First-principles data

According to HSE06, Bi2Mg6O9 (space group P-3) has a calculated band gap of 3.69 eV.

According to r²SCAN, monoclinic NbO2 (niobium dioxide) (space group P21/c) has a calculated band gap of 0.70 eV. Measurements on NbO2 (I41/a) find a band gap of 0.88 eV.

According to r2SCAN+rVV10, tetragonal cesium lithium selenide CsLiSe (space group P4/nmm) has a formation energy per atom of -1.41 eV/atom.

At the r2SCAN+U level, tetragonal lithium copper iron oxide LiCuFe4O8 (space group P43212) shows a ρ of 4.90 g/cc and a formation energy with respect to competing phases of 7 meV/atom.

At the r2SCAN+rVV10 level, CsCuSnS3 (space group C2/c) shows a cell volume per atom of 26.5 A^3/atom.

At the r²SCAN level, rhombohedral Ti3W2C4N (space group R-3m) shows a ρ of 9.52 g/cc, a cohesion energy of 7.38 eV/atom and a total DOS at the Fermi energy of 0.37 per eV per atom.

According to r²SCAN, cubic NaBiO3 (sodium bismuthate) (space group Pn-3) has a cell volume per atom of 15.3 A^3/atom. As measured, NaBiO3 (R-3) has a volume of 14.31 Å³/atom (diffraction).

According to HSE06, orthorhombic Ga7BN8 (space group Pmm2) (spin polarization neglected) has a ρ of 5.98 g/cc.

According to r²SCAN, Tb4ReGa12 (space group Im-3m) has a formation energy per atom of -0.56 eV/atom.

At the r2SCAN+D4 level, trigonal Li3Ag15SbBr17 (space group P31m) shows a ρ of 5.13 g/cc and a total DOS at the Fermi energy of 0.094 per eV per atom.

At the r²SCAN level, triclinic calcium vanadium oxide Ca10V6O25 (space group P1) shows a magnetic moment of 0.00 μB per atom.

At the r²SCAN level, monoclinic Bi2Ti4O11 (bismuth tetratitanate) (space group C2/c) shows a magnetic moment of 0.00 μB per atom.

At the r²SCAN level, Ir (space group Cm) (no spin) shows a cell volume per atom of 15.4 A^3/atom. As measured, Ir (Fm-3m) has a volume of 14.15 Å³/atom (diffraction).

According to r2SCAN+rVV10, triclinic Sc31As10S30 (space group P-1) has a ρ of 3.49 g/cc, a formation energy with respect to competing phases of 67 meV/atom, a cohesion energy of 5.56 eV/atom and a total DOS at the Fermi energy of 0.18 per eV per atom.

At the G₀W₀@r2SCAN (with r2SCAN's spin-orbit coupling added) level, rhombohedral La3CdP3Te (space group R3m) shows a calculated minimum direct band gap (G0W0+SOC) of 0.98 eV and a calculated difference between the direct and fundamental band gaps (G0W0+SOC) of 0.65 eV.

At the r²SCAN level, a (100)-oriented tetragonal intermetallic HfZr2Ni2 surface (space group P4/mbm) (spin polarization neglected) shows a surface energy of 1.99 J/m2.